Computed values

HSE06 predicts that the magnesium vanadium oxide MgVO<sub>2</sub> (P2/c, #13) has a calculated VBM–CBM gap of 3.23 eV.
r2SCAN+rVV10 predicts that AsInTeZn (Pmn2<sub>1</sub>, #31) has a formation energy of -0.44 eV per atom.
a search for surface states (r2SCAN+rVV10) predicts that Cl<sub>2</sub>O<sub>3</sub>Si<sub>2</sub> (I2<sub>1</sub>3, #199) (remark: may differ on a face or cut of like energy; a learned potential puts a cut that couldn't be used 0.12 J/m² lower) has a calculated energy range of the band gap covered by surface states of 1.44 eV, a calculated extent of occupied surface states into the band gap of 1.44 eV and a calculated extension of empty surface states into the gap from the conduction band edge of 0.00 eV.
r2SCAN predicts that Ge<sub>3</sub>Mo<sub>3</sub>NiSi (R3, #146) has a formation energy of -0.12 eV per atom.
r2SCAN+rVV10 gives the K-Co-Ga compound K<sub>2</sub>Co<sub>3</sub>Ga<sub>13</sub> (Pmma, #51) a magnetic moment of 0.00 Bohr magnetons per atom.
the study of adsorption in BEEF-vdW (on RPBE's structures) predicts that the Hf<sub>6</sub>C<sub>5</sub>H (131) surface (C2/m, #12) has a BEEF-vdW ensemble spread of the H* binding energy of 0.14 eV, a BEEF-vdW ensemble spread of the S* binding energy of 0.27 eV and a BEEF-vdW ensemble uncertainty in the adsorption energy difference between H and S of 0.17 eV.
r2SCAN+rVV10 predicts that SrCa2Ni3 (C2/m) has a V/N of 25.7 A^3/atom.
r2SCAN predicts that the rhodium copper germanide Rh<sub>7</sub>CuGe<sub>8</sub> (Pm, #6) has a theoretical density of 9.37 g/cc, a formation energy ΔE<sub>cp</sub> relative to the most competing phases of -5 meV/atom, a cohesive energy of 5.06 eV per atom and a total DOS at the Fermi energy of 0.30 per eV per atom.
r2SCAN gives the iron gallium boride Fe<sub>5</sub>GaB<sub>2</sub> (I4/mcm, #140) a magnetic moment of 1.48 Bohr magnetons per atom.
HSE06 predicts that orthorhombic As<sub>2</sub>O<sub>5</sub> has a calculated smallest direct band-gap energy E<sub>g</sub>,dir of 3.76 eV and a calculated E<sub>gap</sub> with SO coupling of 3.76 eV.
r2SCANh predicts that MnO<sub>6</sub>Sb<sub>2</sub> (P-31m, #162) has a calculated smallest direct band-gap energy E<sub>g</sub>,dir of 2.64 eV, a calculated E<sub>gap</sub> with SO coupling of 2.64 eV, a theoretical density of 6.03 g/cc and a formation energy ΔE<sub>cp</sub> relative to the most competing phases of 30 meV/atom. Experiment gives MnO6Sb2 (P321) a band gap of 1.78 eV (nanostructure, photoacoustic spectroscopy).
r2SCAN gives the lanthanum oxide La<sub>2</sub>O<sub>3</sub> (P6<sub>3</sub>mc, #186) (no spin) a theoretical density of 6.49 g/cc and a cohesive energy of 6.83 eV per atom. As measured, La2O3 (P-3m1) has a density of 6.51 g/cm³ (approximate) and a cohesive energy of 7.04 eV per atom.
PBEsol predicts that AcB6 (Pm-3m) has a shear modulus of elasticity of 151 GPa and an E-modulus of 355 GPa.
r2SCAN predicts that F<sub>48</sub>Mg<sub>8</sub>PbSi<sub>7</sub> (R-3, #148) has a theoretical density of 3.42 g/cc, a formation energy ΔE<sub>cp</sub> relative to the most competing phases of 11 meV/atom and a cohesive energy of 4.90 eV per atom.
HSE06 gives ZnSnSiO5 (P21/m) a formation energy of -2.07 eV per atom.
r2SCAN gives the actinium germanide AcGe<sub>2</sub> (I4<sub>1</sub>/amd, #141) (elements: metals) (remark: another defect is cheaper) a lowest E<sub>f</sub> (antisite pair) of 5.69 eV.
r2SCAN predicts that BGe<sub>15</sub>Nb<sub>32</sub> (Cm, #8) has a bulk modulus of 189 GPa.
r2SCAN gives the Y-Cu-Al compound YCuAl (P-62m, #189) a formation energy of -0.49 eV per atom.
an estimate of Ce³⁺'s light (PBEsol ΔSCF and a learned potential's force constants) gives Li4CaMg2Si2N6 (C2/m) an estimated Stokes shift for trivalent cerium of 0.30 eV and an estimated FWHM of each of the two Ce³⁺ emission bands at 300 K of 234 meV.
r2SCAN predicts that monoclinic BaBiO<sub>3</sub> (C2/m, #12) has a formation energy of -2.00 eV per atom.
r2SCAN predicts that the Ta-Pt compound TaPt<sub>7</sub> (P-6m2, #187) has a V/N of 15.5 A^3/atom.
r2SCAN+rVV10 gives the mercury beryllium telluride HgBe<sub>7</sub>Te<sub>8</sub> (P3m1, #156) a formation energy of -0.39 eV per atom.
r2SCAN+rVV10 predicts that the magnesium mercury tin phosphide MgHgSn<sub>2</sub>P<sub>2</sub> (P-3m1, #164) has a V/N of 22.5 A^3/atom.
PBEsol gives the (10-12) facet of scandium indium nitride Sc<sub>2</sub>InN (P6<sub>3</sub>/mmc, #194) a surface energy σ of 1.47 J/m2.
r2SCAN predicts that the Sc-Zr-Nb-Al compound Sc<sub>4</sub>ZrNb<sub>3</sub>Al<sub>6</sub> (P6mm, #183) has a theoretical density of 4.54 g/cc, a formation energy ΔE<sub>cp</sub> relative to the most competing phases of -3 meV/atom, a cohesive energy of 4.91 eV per atom and a total DOS at the Fermi energy of 0.58 per eV per atom.
r2SCAN+rVV10 gives the mercury telluride HgTe<sub>2</sub> (Pnnm, #58) a V/N of 32.7 A^3/atom.
HSE06 predicts that B<sub>3</sub>In<sub>2</sub>O<sub>9</sub>Y (P-3c1, #165) has a magnetic moment of 0.00 Bohr magnetons per atom.
r2SCAN+rVV10 gives the cesium zirconium nitride Cs<sub>4</sub>Zr<sub>9</sub>N<sub>12</sub> (P-3, #147) a shear modulus of elasticity of 11 GPa and an E-modulus of 27 GPa.
r2SCAN+rVV10 predicts that Cs6Ta5NbBrF35 (P1) has a bulk modulus of 17 GPa.
r2SCAN+rVV10 predicts that Lu3BiS6 (C2/m) has a magnetic moment of 0.00 Bohr magnetons per atom.
r2SCAN+rVV10 predicts that Cs7SiAs7S15 (P1) has a bulk modulus of 13 GPa.
r2SCAN gives Ge<sub>7</sub>Si<sub>9</sub> (P1, #1) a magnetic moment of 0.00 Bohr magnetons per atom.